Calculated properties

crystal, space group, system, measured, functional, remark, calculated direct band gap [eV]
1T-SnSe2, P-3m1, +5.4% shear strain between [1-100] and [0001], "unstrained SnSe2 (CdI2 type (C6), P-3m1): smallest direct gap = 1.62 eV (direct transition, optical absorption)", TASK, -, 1.902
Ga5In3N8, #6, biaxially strained by +0.5% in the (001) plane, -, HSE06@PBE, -, 1.871
Cd3Mg2O5, #44, -, -, optB88-vdW, -, 0.588
MgGaInO4, #160, +1.2% [1-100]/[0001] shear strain, -, LDA, -, 2.461
MoSnSi, P3212, -1% biaxial strain in the (0001) plane, -, HSE06@PBE, -, 0.906
NaBBr4, Cmcm, -, -, AM05, -, 4.428
Al2GaP2As, #8, biaxially strained by +1% in the (001) plane, -, r2SCAN, -, 1.871
baddeleyite-type TiO2, P21/c, -, "TiO2 (anatase, I41/amd): smallest direct gap = 3.98 eV (experiment quoted from earlier work)", GW (G₀W₀@PBEsol), -, 3.735
Hf2Li6O7, #15, biaxially strained by +3% in the (001) plane, -, GLLB-SC, -, 7.798
Ti2SrCaO6, #99, -, -, PBEsol, -, 2.403
MoW3S8, #187, "ε = +2.4% along [0001], all other strain components zero", "Mo0.25W0.75S2 (alloy, P63/mmc): optical gap = 1.9 eV (1 layer, reflectance contrast at room temperature)", B3LYP, -, 2.514
AuAgF4, #140, -, -, HSE06@PBE, -, 3.214
Hf2ScKO6, #12, -, -, PBE, -, 4.209
rutile HfO2, #136, -2% uniaxial strain parallel to [100], "unstrained HfO2 (monoclinic, P21/c): smallest direct gap = 5.61 eV (powder, 300 K, diffuse reflectance)", TASK, -, 5.553
NbGaO4, #115, -, -, GW (G₀W₀@PBE), -, 3.562
TiSi3O8, #5, lattice parameters set to GeSi3O8 values, -, PBEsol, doubtful, 4.571
TiMgS3, #1, +2.25% [100]/[010] shear strain, -, PBEsol, doubtful: the gap is so narrow that the bands may be crossed or inverted, 0.202
SnCaO2, #160, -, -, HSE06@PBE, -, 3.301
rhombohedral KAsF6, -, -, -, GW (G₀W₀@PBE), -, 9.725
Zn2SiO4, I-42d, "+3.6% uniaxial strain along [001], other dimensions held", "unstrained Zn2SiO4 (willemite, R-3): band gap = 5.4 eV", PBEsol, -, 2.620
Ag3PS3, #161, -, -, r2SCAN, -, 1.994
Hf2SrBaO6, #123, -, -, HSE06@PBE, -, 5.679
InCu2ScO4, #164, +2% uniaxial strain parallel to [1-100], -, HSE06, -, 2.820
α-CdSO4, Pmn21, -, -, r2SCAN+rVV10, -, 4.391